First-principles data

| formula | symmetry | system | method | remark | net magnetization [μB/atom] | expt. |
|---|---|---|---|---|---|---|
| SnMnCa | P4/nmm | cell parameters taken from CaRhSn | HSE06 | - | 1.58 | - |
| Al<sub>8</sub>CoFeTi<sub>2</sub> | I4/mmm | cell parameters taken from Mn<sub>2</sub>FeCoAl<sub>8</sub> | WC | - | 0.06 | - |
| VRb<sub>2</sub>Cl<sub>3</sub>F | Immm | [001] axis strained by +2.4%, remaining dimensions unchanged | LDA | not the ground state | 0.43 | - |
| K2MnCl4Br2 | I4/mmm | -1.2% biaxial strain in the (001) plane | PBEsol | - | 0.33 | - |
| AuAg<sub>5</sub>Ti<sub>2</sub> | Cmmm | - | r2SCAN | - | 0.27 | - |
| Mn<sub>2</sub>SrF<sub>6</sub> | P-31m | - | r2SCAN | - | 1.11 | - |
| ZnFeSe2 | P-4m2 | - | LDA | not the ground state | 0.99 | - |
| Cr2IrAu5 | I4/mmm | - | PBEsol | - | 0.99 | - |
| NiCuBa<sub>2</sub>O<sub>4</sub> | C2/m | (001) biaxial strain, ε = -1% | r2SCAN+rVV10 | - | 0.12 | - |
| L12 Pt<sub>3</sub>Mn | Pm-3m | +2% equibiaxial strain in (111), other strain components zero | r2SCAN | - | 1.18 | Pt3Mn (Pm-3m): net moment = 1.01 μB/atom (give or take 0.08, on a bulk sample) |
| IrAgNiCo | Pmm2 | cell parameters taken from CoNiAgCu | optB88-vdW | - | 0.61 | - |
| Na₂MnSnCl₆ | R3 | on the lattice of Na2MnSnBr6 | PBEsol | - | 0.50 | - |
| Pd<sub>8</sub>CuCo | Cmmm | at p = 6 GPa | LDA | - | 0.38 | - |
| MnCaS<sub>2</sub>O<sub>8</sub> | C2/m | - | B3LYP | - | 0.42 | - |
| Heusler Co<sub>2</sub>MnGe | - | at p = 10 GPa | HISS | - | 1.42 | Co2MnGe (Fm-3m) at ambient pressure: saturation moment per atom = 1.232 μB |
| MoPbF<sub>6</sub> | R-3 | - | PBEsol | - | 0.25 | - |